Computed values

diamond-cubic Ge (space group Fd-3m, no. 227) by DFT-LDA -> volume 21.9 Å³ per atom [experimental value: volume 22.64 Å³/atom (298 K, diffraction)]
Al5 As6 In1 (space group P31m, no. 157) by r2SCAN meta-GGA -> static permittivity 10.8
Hf4 S1 Se6 Te1 (space group P3m1, no. 156), uniaxial strain ε = +1.5% along [1-100] by PBE+D3(BJ) -> mean transverse strain -0.244 %
Ge1 S2 Sn4 Te3 (space group I4mm, no. 107) by r2SCAN meta-GGA -> volume 29.0 Å³ per atom
Al1 Fe2 La1 O6 (space group R3, no. 146) by DFT (PBEsol) -> calculated band gap 0.50 eV
Si (space group P63/mmc, no. 194) by DFT (PBE) (remark: doubtful) -> mean Fermi velocity 14.41 10⁵ m/s
As2 Hf1 S6 Tl2 (space group P-3, no. 147) by PET-MAD-S 1.6 (machine-learned potential) -> shear modulus (Hill average) 14.60 GPa, Young's modulus (Hill average) 37.92 GPa, elastic constant C11 76.11 GPa, elastic constant C12 34.57 GPa, elastic constant C13 15.80 GPa, elastic constant C33 32.35 GPa
Cd4NiSe5 (space group R3m), at 2 GPa by DFT-LDA -> volume 24.4 Å³ per atom
Au1 Sn2 (space group Fm-3m, no. 225) by WC -> density of states within about 0.2 eV of the Fermi level 0.541 states/eV per atom, mean Fermi velocity 9.543 10⁵ m/s
luzonite-type AlGa3As4 by GFN1-xTB (tight binding) -> shear modulus (Hill average) 24.86 GPa, Young's modulus (Hill average) 63.66 GPa, elastic constant C11 74.91 GPa, elastic constant C12 35.08 GPa, elastic constant C44 28.83 GPa, Poisson's ratio (Hill average) 0.281
Al1 In1 N2 (space group P3m1, no. 156) by rev-vdW-DF2 -> volume 13.3 Å³ per atom
InB2N3 (space group Cm), +1.5% shear strain between [100] and [010] by DFT (PBE) -> energy relative to the unstrained cell 1.075 meV/atom, shear stress 2.083 GPa
NbV (space group Cmmm), +2.4% biaxial strain in the (010) plane by DFT (PBEsol) (remark: doubtful: the smearing may have much effect on the result) -> energy relative to the unstrained cell 11.75 meV/atom
cubic BaTiO3 (space group Pm-3m, no. 221), uniaxial strain ε = +2% along [001] by GW (G₀W₀@PBE) -> calculated smallest direct gap 3.127 eV [experimental value: unstrained BaTiO3 (Pm-3m): band gap 3.41 eV (thermal gap from high-temperature equilibrium conductivity (above 600 C), conductivity minimum vs PO2)]
orthorhombic Ni4B3, under biaxial strain of -1% in the (001) plane by r2SCAN meta-GGA -> density of states within about 0.4 eV of the Fermi level 0.322 states/eV per atom, energy relative to the unstrained cell 2.270 meV/atom, mean in-plane stress, positive in tension -4.472 GPa
Al1 B5 N3 Sb3 (space group C2, no. 5) by PBE+D3(BJ) -> mean electron mass 0.56 electron masses
Be1 N2 Si1 (space group P-6m2, no. 187) by DFT-LDA (remark: doubtful: it includes the strain energy of another functional's geometry) -> energy of formation -0.48 eV per atom
Pb2SnHgTe4 (space group Imm2) by BLYP (remark: doubtful: it includes the strain energy of another functional's geometry) -> energy relative to the P4mm order 0.574 meV/atom
Si1 Ta1 (space group P63/mmc, no. 194), under 3 GPa pressure by optB88-vdW (remark: without LO-TO splitting) -> top optical phonon 458 cm⁻¹
Mo1 S2 Se2 W1 (space group P3m1, no. 156), under biaxial strain of +1.5% in the (0001) plane by PET-MAD-S 1.6+D3(BJ) (machine-learned potential) -> volume 19.8 Å³ per atom
LuPb2AsO6 (space group P4/mmm) by DFT (PBEsol) -> volume 13.4 Å³ per atom
PbSn4Se5 (space group I4/mmm), +1.2% uniaxial strain along [100] by DFT (PBE) -> volume 28.4 Å³ per atom
Pb2Zr2N3I3 (space group Pmm2) by DFT (PBE) -> density of states within about 0.2 eV of the Fermi level 0.426 states/eV per atom
C1 Ge1 Sn4 (space group Cm, no. 8) by MS2 -> density of states within about 0.2 eV of the Fermi level 0.136 states/eV per atom
Br3 Cs2 F3 Ga1 Tl1 (space group R3m, no. 160), at the lattice parameters of Cs2TlGaCl3F3 by HSE06@PBE -> calculated smallest direct gap 2.069 eV
Co2 Pd5 Pt1 (space group P4/mmm, no. 123) by PET-OMat-S (machine-learned potential) (remark: without LO-TO splitting) -> top optical phonon 212 cm⁻¹
Ge1 O3 Sn1 (space group Amm2, no. 38) by PBE+U -> hole mass (harmonic mean over directions) 1.971 m_e
B6 Sb1 (space group R-3m, no. 166) by DFT-LDA -> mean electron mass 0.22 electron masses
trigonal Se (space group P3121, no. 152), +2% [11-20] uniaxial strain, lateral dimensions fixed by PBE+D3(BJ) (remark: doubtful: it relaxed to a cell whose proportions differ from the given one's by over 8%) -> hole mass (harmonic mean over directions) 0.238 m_e, energy relative to the unstrained cell 0.859 meV/atom, uniaxial stress, positive in tension 0.624 GPa [experimental value: unstrained Se (trigonal, P3121): hole mass 1.4 m_e (density-of-states)]
Si8 Sr5 Zr3 (space group C2, no. 5) by SevenNet-0 (machine-learned potential) -> lowest optical phonon at the zone centre (negative if imaginary) 71.55 cm⁻¹
Ti2Pt2GeSi (space group P-4m2), -0.75% biaxial strain in the (001) plane by B3LYP -> calculated smallest direct gap 2.040 eV
Al1 Ga2 N3 (space group R3, no. 146), under biaxial strain of -1.2% in the (0001) plane by DFT (PBE) -> volume 11.2 Å³ per atom